Simulation summary

Task: estimate the DFT-LDA result for GeO2 (Pbca, No. 61).
Answer: mean electron mass 0.23 electron masses

Task: estimate the OFR2 result for Ag2FeCuBi2O8 (P-4, No. 81).
Answer: density of states within about 0.4 eV of the Fermi level 0.359 states/eV per atom, spin polarisation near the Fermi level 19.82 % and largest spin moment on one atom 2.697 μB

Q: What does GGA-PBEsol give for Ag2CuPO4 (P1, No. 1) (-0.8% uniaxial strain along [001])?
A: The computed band gap is 0.36 eV.

Task: estimate the OFR2 result for Mo5S6 (P-31c).
Answer: energy of formation -0.58 eV per atom

Task: estimate the PET-MAD-S 1.6 (machine-learned potential) result for Ti10Zn8GaGe (I4/mmm, No. 139).
Answer: lowest optical phonon at the zone centre (negative if imaginary) 64.43 cm⁻¹

Q: What does CHGNet 0.3.0 (machine-learned potential) give for Ruddlesden–Popper Sr3V2O7 (I4/mmm) (at 4.5 GPa)?
A: The volume is 12.5 Å³ per atom.

Task: estimate the SevenNet-l3i5 (machine-learned potential) result for SrMnIrAs2 (F222, No. 22) (+1.6% uniaxial strain along [001], other dimensions held).
Answer: energy relative to the unstrained cell 1.627 meV/atom and uniaxial stress, positive in tension 1.611 GPa

Q: What does DFT-LDA give for NbMo3S7Se (P3m1, No. 156) (remark: doubtful: it includes the strain energy of another functional's geometry)?
A: The energy of formation is -1.06 eV per atom.

Task: estimate the DFT-LDA result for BaLi2Si (P6_3/mmc, No. 194) (remark: doubtful: it includes the strain energy of another functional's geometry).
Answer: energy of formation -0.28 eV per atom

Q: What does DD-r2SCANH give for Rb3VCO8 (Cm, No. 8)?
A: The computed band gap is 6.63 eV.

Q: What does HSE give for Cd2SnS2Te (P-3m1) (remark: doubtful: it includes the strain energy of another functional's geometry)?
A: The energy of formation is -0.42 eV per atom.

Q: What does PET-MAD-S 1.6 (machine-learned potential) give for SnSiAs2 (I-42d, No. 122)?
A: The lowest optical phonon at the zone centre (negative if imaginary) is 22.53 cm⁻¹.

Task: estimate the HSE result for HfN (P63/mmc) (-2.25% uniaxial strain along [0001]).
Answer: volume 11.4 Å³ per atom
In experiments on unstrained HfN (Fm-3m), the volume is 11.53 Å³/atom (diffraction).

Q: What does r²SCAN give for Cd3PtAu2 (P4/mmm, No. 123)?
A: The computed band gap is 0.00 eV.

Task: estimate the LMBJ result for CaAl2Te4 (I422, No. 97) (+3% biaxial strain in the (110) plane, other dimensions held).
Answer: computed band gap 1.84 eV

Task: estimate the HSE12 result for Hg4Se3S (Cc, No. 9).
Answer: computed band gap 2.19 eV

Task: estimate the r²SCAN result for NbVO5 (P4/nmm, No. 129) (+2% uniaxial strain along [001]) (remark: doubtful).
Answer: hole mass (harmonic mean over directions) 2.099 m_e

Task: estimate the r²SCAN result for C6H5FN2O2 (P2_1/c, No. 14) (remark: doubtful).
Answer: hole mass (harmonic mean over directions) 3.842 m_e

Q: What does GGA-PBEsol give for TiNbO4 (C2/m, No. 12)?
A: The energy of formation is -2.85 eV per atom.

Q: What does rVV10 give for C10H9IN2O (P-1, No. 2) (remark: without LO-TO splitting)?
A: The top optical phonon is 3195 cm⁻¹.

Task: estimate the HSEsol result for HfNi2Ru4Zn (Amm2, No. 38) (-0.75% biaxial strain in the (001) plane).
Answer: volume 13.2 Å³ per atom

Q: What does r²SCAN give for SnTl2GeP4 (Fmm2, No. 42)?
A: The density is 5.982 g/cm³, the mean distance to the nearest neighbour is 2.456 Å, the lattice constant a is 8.017 Å, the lattice constant b is 9.434 Å, the lattice constant c is 10.63 Å and the mean distance from the Tl site to its 4 nearest neighbours is 2.653 Å.

Task: estimate the r²SCAN result for Ag2CdSnSe3Te (Amm2, No. 38).
Answer: energy relative to the Cm order 35.90 meV/atom

Q: What does GGA-PBEsol give for HfNb5VN7 (I4mm, No. 107)?
A: The energy of formation is -1.32 eV per atom.

Q: What does DFT-LDA give for Mg6Pd8ZnCd (Cmmm, No. 65) (remark: doubtful: it includes the strain energy of another functional's geometry)?
A: The energy of formation is -0.69 eV per atom.

Q: What does HSE give for Ca2LuRuO6 (P4/mmm)?
A: The largest spin moment on one atom is 2.060 μB.

Q: What does CHGNet 0.3.0 (machine-learned potential) give for Tl2FeFCl3 (Immm, No. 71) (remark: not the ground state; without LO-TO splitting)?
A: The top optical phonon is 369 cm⁻¹.

Q: What does PET-MAD-S 1.6 (machine-learned potential) give for KHSe (P2_1/m, No. 11) (remark: doubtful: it relaxed to a cell whose proportions differ from the given one's by over 8%)?
A: The lowest optical phonon at the zone centre (negative if imaginary) is 47.27 cm⁻¹.

Task: estimate the SCAN result for Ni2SSe (Cmmm, No. 65).
Answer: density of states within about 0.4 eV of the Fermi level 0.557 states/eV per atom

Task: estimate the WC result for Sc7Pd2Te2 (Imm2, No. 44) (remark: doubtful: it includes the strain energy of another functional's geometry).
Answer: energy of formation -0.82 eV per atom

Q: What does mBEEF give for Cr4MoN3 (P63/mmc)?
A: The volume is 10.5 Å³ per atom.

Task: estimate the LAK result for SnTiO3 (R-3c).
Answer: median energy of the optical transitions 5.175 eV